| Compound | Space group | Case | Theory | Remark | Result | lab value |
|---|---|---|---|---|---|---|
| CrMoN2 | P3m1 | +0.75% shear strain between [11-20] and [0001] | DFT-PBE | doubtful | density of states within about 0.2 eV of the Fermi energy 0.576 states/eV per atom; energy relative to the unstrained structure 0.330 meV per atom; τ_shear 1.533 GPa | - |
| Pb2Si3C3Sn2 | R3m | - | TPSS | - | density of states within about 0.2 eV of the Fermi energy 0.309 states/eV per atom | - |
| rhombohedral Bi | R-3m | - | WC | - | density of states within about 0.2 eV of the Fermi energy 0.115 states/eV per atom | - |
| Ge | Ia-3 | - | DFT-PBEsol | - | density of states within about 0.2 eV of the Fermi energy 0.193 states/eV per atom; polycrystalline shear modulus in the Voigt-Reuss-Hill approximation 38.81 GPa; VRH Young's modulus 97.41 GPa; energy relative to the lonsdaleite phase 95.03 meV per atom; Hill-averaged Poisson ratio 0.255; Vickers hardness (empirical model) 5.861 GPa | Ge (Fd-3m): Young's modulus = 132 GPa, Poisson's ratio = 0.207 (isotropic average of measured elastic constants); Ge (diamond cubic, Fd-3m): shear modulus = 52 GPa (300 K, square root of c44(c11-c12)/2 from single-crystal constants); Ge (diamond, Fd-3m): Vickers hardness = 7.65 GPa |
| PdNi3Ge4 | Pm | - | DFT-r2SCAN | - | density of states within about 0.2 eV of the Fermi energy 0.266 states/eV per atom | - |
| NbSiC2 | P3m1 | on the lattice of TiSiC2 | DFT-PBE | - | density of states within about 0.2 eV of the Fermi energy 0.319 states/eV per atom | - |
| BaNi2GeSn | I4mm | +3% uniaxial strain along [110] | DFT-PBE | - | density of states within about 0.2 eV of the Fermi energy 0.662 states/eV per atom; energy relative to the unstrained structure 1.602 meV per atom; axial stress under uniaxial loading (tensile positive) 0.723 GPa | - |
| B2 CuPd | Pm-3m | +2% biaxial strain in the (001) plane | revPBE | doubtful | density of states within about 0.2 eV of the Fermi energy 0.698 states/eV per atom; average in-plane stress (σ_xx + σ_yy)/2 (tensile > 0) 1.649 GPa | - |
| Pt2Si | P63/mmc | - | WC | - | density of states within about 0.2 eV of the Fermi energy 0.408 states/eV per atom | - |
| PbAu4SiP4 | Amm2 | - | DFT-r2SCAN | - | density of states within about 0.2 eV of the Fermi energy 0.249 states/eV per atom | - |
| Na4PNI2 | P3m1 | - | PBE+D3 | - | density of states within about 0.2 eV of the Fermi energy 0.215 states/eV per atom | - |
| rutile-type IrO2 | - | +2% uniaxial deformation along [001], cell otherwise fixed | WC | - | density of states within about 0.2 eV of the Fermi energy 0.492 states/eV per atom | - |
| cubic ZrC | - | - | LDA (VWN) | - | density of states within about 0.2 eV of the Fermi energy 0.154 states/eV per atom; mean carrier speed at the Fermi energy 5.572 10⁵ m/s | - |
| Ru3ThSi2 | P6/mmm | under biaxial strain of +3% in the (11-20) plane | LAK | - | density of states within about 0.2 eV of the Fermi energy 0.683 states/eV per atom | - |
| Ba2CoWS6 | Fm-3m | at 8 GPa | AM05 | doubtful | density of states within about 0.2 eV of the Fermi energy 0.384 states/eV per atom; near-E_F spin polarization 6.02 % | - |
| NiNbSi4 | F222 | - | DFT (LDA) | - | density of states within about 0.2 eV of the Fermi energy 0.705 states/eV per atom | - |